Within PBE+D3(BJ), ZrTe2 [P-3m1] (-0.5% biaxial strain in the (0001) plane) is found to have a volume of 27.9 Å³ per atom.
cubic perovskite PbSnO3 [Pm-3m] (at 8 GPa) was studied in revTPSS, where its volume equals 13.0 Å³ per atom. Experimentally, PbSnO3 (Fd-3m) at ambient pressure has a volume of 15.39 Å³/atom (diffraction).
Within SCAN, orthorhombic CrN2Ta [No. 44] is found to have a volume of 9.4 Å³ per atom.
Within PET-OMAD-S (machine-learned potential), tetragonal ordered Hf0.5Zr0.5Se2 [No. 115] (under 3 GPa pressure) is found to have a volume of 22.4 Å³ per atom.
Within SevenNet-l3i5 (machine-learned potential), CePbAl2O6 [R32] (-3.6% biaxial strain in the (0001) plane) is found to have a volume of 10.5 Å³ per atom.
cubic S2Sn [No. 227] was studied in PBEsol, where its volume equals 23.1 Å³ per atom.
rhombohedral AlBiO3 [No. 167] was studied in MACE-MPA-0 (machine-learned potential), where its volume equals 11.2 Å³ per atom.
tetragonal Ba2O6TiZr [No. 123] ((001) biaxial strain, ε = +2.4%) was studied in r²SCAN+SOC, where its volume equals 14.3 Å³ per atom.
orthorhombic GeS3SeSn [No. 46] ((001) biaxial strain, ε = +3%) was studied in PBE, where its volume equals 24.6 Å³ per atom.
Within PBE+U, monoclinic Li3Na2O5V [No. 15] is found to have a volume of 11.5 Å³ per atom.
LiPt6Pd [P4/mmm] was studied in PET-OMat-S (machine-learned potential), where its volume equals 15.0 Å³ per atom.
Sr2ZrTiO6 [Fm-3m] (-3% uniaxial strain along [001]) was studied in rigid-ion Morse (force field), where its volume equals 13.0 Å³ per atom.
Within rigid-ion Morse (force field), orthorhombic GeLi2O3 [No. 36] ((001) biaxial strain, ε = -0.8%) is found to have a volume of 10.9 Å³ per atom. In experiments on unstrained GeLi2O3 (Cmc21), the volume is 10.66 Å³/atom (diffraction).
Within PBEsol, wurtzite InP [P63mc] (at 0.5 GPa) is found to have a volume of 25.1 Å³ per atom. In experiments on InP (F-43m) at ambient pressure, the volume is 25.27 Å³/atom (diffraction).
Within SevenNet-0 (machine-learned potential), monoclinic Ir2NiPtSi4 [No. 6] ((100) biaxial strain, ε = -2%) is found to have a volume of 14.0 Å³ per atom.
tetragonal Ni2Si2Y [No. 139] (under 8 GPa pressure) was studied in MACE-MPA-0 (machine-learned potential), where its volume equals 14.3 Å³ per atom. Measurements on Ni2Si2Y (I4/mmm) at ambient pressure find a volume of 14.97 Å³/atom (diffraction).
Within PBE, ZrTaGe2 [Pmmm] is found to have a volume of 18.1 Å³ per atom.
Within PBE, cubic GaP is found to have a volume of 21.0 Å³ per atom. As measured, it has a volume of 20.24 Å³/atom (diffraction).
Within PBE+U, monoclinic B2NiO6Pb2 [No. 14] is found to have a volume of 13.4 Å³ per atom.
hexagonal AlLuO6Sc2 [No. 187] (under 1.5 GPa pressure) was studied in r²SCAN, where its volume equals 11.8 Å³ per atom.
B11 AgTi [No. 129] ((110) biaxial strain, ε = -0.8%) was studied in EAM (force field), where its volume equals 17.6 Å³ per atom. As measured, unstrained AgTi (P4/mmm) has a volume of 17.17 Å³/atom (diffraction).
Within PET-OMat-S (machine-learned potential), hexagonal AgCuInPt3 [No. 187] (under 2.5 GPa pressure) is found to have a volume of 16.1 Å³ per atom.
rhombohedral CNTaZr [No. 160] was studied in PBE, where its volume equals 11.6 Å³ per atom.
Within EAM (force field), L12 AgPt3 [No. 221] (ε_[001] = -4.5%, uniaxial) is found to have a volume of 15.0 Å³ per atom. In the lab, unstrained AgPt3 (Pm-3m) shows a volume of 14.83 Å³/atom (diffraction).